Calculated properties

With MACE-MPA-0 (machine-learned potential), we obtain for rhombohedral molybdenum cobalt silicide MoCoSi₄ [R3̄m, no. 166] (remark: without LO-TO splitting) a highest-frequency Γ mode without LO–TO splitting of 388 cm⁻¹.

Calculations on hexagonal tungsten aluminum carbide W₃AlC₂ [P6₃/mmc, no. 194] with PBEsol yield a cell parameter a of 3.035 Å, a c lattice constant of 18.53 Å, a calculated density of 13.53 g/cm³, a mean nearest-neighbour (NN) spacing of 2.229 Å, a minimum distance from Al to its nearest neighbors of 2.805 Å and a distance from aluminum to the furthest atom in its first coordination sphere of 3.035 Å.

Calculations on W3MoSe6Te2 [P3m1] (-1.5% biaxial strain in the (0001) plane) with PBE+D3(BJ) yield a computed band gap E_g of 0.63 eV.

With r2SCAN, we obtain for tetragonal CoAgAl intermetallic [I4mm, no. 107] (+1.6% [001] uniaxial strain, lateral dimensions fixed) (remark: doubtful) an average DOS within approximately ±0.2 eV of the Fermi level of 0.458 states/eV per atom.

With PBE, we obtain for orthorhombic Ge₂CN₄ [Aea2, no. 41] a computed band gap E_g of 3.33 eV.

With AM05, we obtain for a sheet of LiSbBr4 an average in-plane Young's modulus Y_2D of 18.02 N/m.

Calculations on rhombohedral ordered Mg₀.₂Zn₀.₈S₀.₆Se₀.₄ [R3m, no. 160] with vdW-DF-cx yield an elastic stiffness coefficient c13 of 37.50 GPa, an elastic stiffness coefficient c33 of 110.5 GPa, an elastic stiffness coefficient c44 of 17.49 GPa, a Poisson's ratio (Hill) of 0.334, a v_L (polycrystal) of 4.804 km s⁻¹ and a polycrystalline transverse sound velocity of 2.401 km s⁻¹.

Calculations on Mg2STe [P3m1] (-2% biaxial strain in the (11-20) plane) with PBEsol yield a volume of 27.0 A^3/atom.

With r2SCAN, we obtain for PtTe [P63/mmc] (at 1 GPa) a computed band gap E_g of 0.00 eV. When PtTe (R-3m) at ambient pressure is measured, the band gap is 0 eV (a metal, no gap).

Calculations on rhombohedral cadmium nickel sulfide CdNiS₂ [R3m, no. 160] with PW91 yield a net spin moment of 0.29 μB/atom.

With optB88-vdW, we obtain for orthorhombic ordered W₀.₅Mo₀.₅Si₂ [Cmme, no. 67] (biaxially strained by -1% in the (010) plane) an average DOS within approximately ±0.4 eV of the Fermi level of 0.133 states/eV per atom, an E(ε) − E(0) of 4.157 meV atom⁻¹ and an average of the two in-plane principal stresses (tension taken as positive) of -4.828 GPa.

With PBE, we obtain for rhombohedral ordered AlAs₀.₅Sb₀.₅ [R3m, no. 160] a computed band gap E_g of 0.55 eV.

With WC, we obtain for trigonal scandium indium aluminum nitride ScInAlN₃ [P3m1, no. 156] a formation energy per atom of -1.00 eV atom⁻¹.

With PBEsol, we obtain for tetragonal BaCdAsF [P4/nmm, no. 129] (remark: doubtful) a static dielectric constant κ of 19.3.

With rVV10, we obtain for tetragonal tin magnesium sulfide SnMgS₂ [P4/mmm, no. 123] an average DOS within approximately ±0.2 eV of the Fermi level of 0.058 states/eV per atom.

With MACE-MPA-0 (machine-learned potential), we obtain for tetragonal CeRhAg₂In₃ intermetallic [P4̄m2, no. 115] an elastic stiffness coefficient c44 of 28.48 GPa.

Calculations on rhombohedral ordered Mg₀.₅Zn₀.₅O [R3̄m, no. 166] with PBEsol (remark: doubtful: it includes the strain energy of another functional's geometry) yield a relative energy E_rel (reference: P4̄m2 structure) of -13.86 meV atom⁻¹.

With PBE, we obtain for tetragonal Li₃AsO₄ [I4/mmm, no. 139] a volume of 8.9 A^3/atom.

With PBE+U, we obtain for Cs2RbCoF5 [P4/mbm] a cell parameter a of 7.904 Å and a c lattice constant of 6.765 Å.

Calculations on hexagonal gold copper vanadium telluride AuCuV₂Te₄ [P6̄m2, no. 187] (under an applied pressure of 15 GPa) with SevenNet-0 (machine-learned potential) yield a volume of 19.3 A^3/atom.

With PBE, we obtain for a nanosheet of NbSSe (cell parameters taken from MoSSe) an average DOS within approximately ±0.2 eV of the Fermi level of 0.924 states/eV per atom.

With MACE-MPA-0 (machine-learned potential), we obtain for orthorhombic hafnium titanium aluminum nitride Hf₂Ti₂AlN₅ [Imm2, no. 44] a volume of 10.4 A^3/atom.

With r2SCAN, we obtain for hexagonal LuLaRu₆Sn₄ intermetallic [P6/mmm, no. 191] (under an applied pressure of 3 GPa) (remark: doubtful) a volume of 19.3 A^3/atom.

Calculations on Pb2TeO5 [C2/m] with r2SCAN yield an effective mass of electrons of 0.60 mₑ.